Calculated properties

According to PET-OMAD-S (machine-learned potential), Au (Fm-3m) (at 3 GPa) has a cell volume per atom of 17 A^3/atom. When Au (Fm-3m) at ambient pressure is measured, the volume is 16.96 Å³/atom (diffraction).
At the PBE+D3(BJ) level, IO3Rb (R3m) shows a cell volume per atom of 19 A^3/atom. In the lab, IO3Rb (Pm-3m) shows a volume of 18.47 Å³/atom (diffraction).
At the r2SCAN+rVV10 level, ordered Sc0.5In0.5N (R3m) (pressurized to 5 GPa) shows a cell volume per atom of 15 A^3/atom.
At the PBEsol level, AlAs3B2 (I-4m2) shows a cell volume per atom of 16 A^3/atom.
According to PBEsol, InGaN2 (R-3m) (-1% biaxial strain in the (0001) plane) has a cell volume per atom of 11 A^3/atom.
At the LDA level, B31 nickel monosilicide shows a cell volume per atom of 12 A^3/atom. When it is measured, the volume is 12.10 Å³/atom (diffraction).
According to PBEsol, niobium molybdenum nitride (Nb2MoN3) (P-6m2) has a cell volume per atom of 10 A^3/atom.
At the PBEsol level, AsGa3P2 (P3m1) shows a cell volume per atom of 21 A^3/atom.
According to PBE, L12 Au3Pt has a cell volume per atom of 17 A^3/atom.
At the PBE level, CdZnO2 (P-4m2) shows a cell volume per atom of 14 A^3/atom.
According to PET-MAD-S 1.6 (machine-learned potential), As3BGa2 (I-4m2) has a cell volume per atom of 19 A^3/atom.
According to PBE, B2 MgY (Pm-3m) has a cell volume per atom of 27 A^3/atom. When it is measured, the volume is 27.37 Å³/atom (diffraction).
According to PET-MAD-S 1.6 (machine-learned potential), LiNbO2 (P63/mmc) (-0.75% biaxial strain in the (0001) plane) has a cell volume per atom of 9 A^3/atom. Measurements on unstrained LiNbO2 (P63/mmc) find a volume of 9.66 Å³/atom (diffraction).
At the TPSS level, zinc-blende BP (F-43m) (-1% uniaxial strain along [111]) shows a cell volume per atom of 12 A^3/atom. Measurements on unstrained BP (F-43m) find a volume of 11.77 Å³/atom (diffraction).
According to PBE, CMoSiW (P3m1) has a cell volume per atom of 13 A^3/atom.
At the r2SCAN level, C54 TiSi2 (Fddd) shows a cell volume per atom of 14 A^3/atom. When it is measured, the volume is 14.14 Å³/atom (diffraction).
At the PBEsol level, ruthenium nickel silicide (RuNiSi2) (P4/mmm) shows a cell volume per atom of 12 A^3/atom.
According to PBE+D3(BJ), zinc telluride (ZnTe) (F-43m) (under biaxial strain of -0.8% in the (001) plane) has a cell volume per atom of 28 A^3/atom. In experiments on unstrained ZnTe (F-43m), the volume is 28.22 Å³/atom (diffraction).
At the PBEsol level, 2H-silicon carbide (pressurized to 5 GPa) shows a cell volume per atom of 10 A^3/atom. Experimentally, SiC (P63mc) at ambient pressure has a volume of 10.34 Å³/atom (diffraction).
At the PET-MAD-S 1.6 (machine-learned potential) level, AsB2Sb (R3m) (under biaxial strain of +1.5% in the (11-20) plane) shows a cell volume per atom of 16 A^3/atom.
At the rSCAN level, wurtzite cadmium selenide shows a cell volume per atom of 29 A^3/atom. In experiments on CdSe (P63mc), the volume is 28.05 Å³/atom (diffraction).
At the PET-OMat-S+D3(BJ) (machine-learned potential) level, cubic boron nitride (under biaxial strain of +3% in the (001) plane) shows a cell volume per atom of 6 A^3/atom. Experimentally, unstrained BN (F-43m) has a volume of 5.91 Å³/atom (diffraction).
According to PBEsol, rock-salt strontium telluride (under biaxial strain of +3.6% in the (111) plane) has a cell volume per atom of 37 A^3/atom.
According to r2SCAN, kotulskite (palladium monotelluride) has a cell volume per atom of 22 A^3/atom. Experimentally, PdTe (P63/mmc) has a volume of 21.17 Å³/atom (diffraction).